DFT results

DFT-r2SCAN predicts that TcCo (space group Pmma) has a formation enthalpy of 0.04 eV/atom.
r²SCAN+rVV10 predicts that In2Se3 (space group P21) has a formation enthalpy of -0.67 eV/atom. Measurements on In2Se3 (α) find a formation enthalpy of -344 kJ/mol (298.15 K, combustion calorimetry).
DFT-r2SCAN predicts that Ti2NbCd3 (space group Amm2) has a formation enthalpy of -0.01 eV/atom.
DFT-r2SCAN gives RaAu (space group Pm-3m) a formation enthalpy of -0.66 eV/atom.
DFT-r2SCAN gives Cu2Ta4O11 (space group Ama2) a formation enthalpy of -2.58 eV/atom.
DFT-r2SCAN predicts that FeRu3Si4 (space group R3) has a formation enthalpy of -0.54 eV/atom.
DFT-r2SCAN predicts that HfZrAs2 (space group R-3m) has a formation enthalpy of -1.17 eV/atom.
DFT-PBEsol gives Zn2HfSnN4 (space group Pc) a formation enthalpy of -0.50 eV/atom.
DFT-HSE06 predicts that TiO2 (space group P-31m) has a formation enthalpy of -3.10 eV/atom. Experimentally, TiO2 (P42/mnm) has a formation enthalpy of -943.9 kJ/mol, or -3.261 eV/atom (298 K, CODATA review of thermochemical data).
DFT-HSE06 gives OsB2 (space group Pnma) a formation enthalpy of -0.17 eV/atom.
DFT-HSE06 gives BaSnO3 (space group P6_3/mmc) a formation enthalpy of -2.23 eV/atom.
DFT-r2SCAN predicts that ThAu2Sn (space group Fm-3m) has a formation enthalpy of -0.66 eV/atom.
DFT-r2SCAN gives Mn5Fe3Si16 (space group Cm) a formation enthalpy of -0.24 eV/atom.
DFT-r2SCAN predicts that Tm4HfN5 (space group I4/m) has a formation enthalpy of -2.11 eV/atom.
DFT-r2SCAN gives BaWSiN4 (space group P6_3) a formation enthalpy of -1.12 eV/atom.
r²SCAN+rVV10 predicts that TlPb6Bi3 (space group R-3m) has a formation enthalpy of 0.05 eV/atom.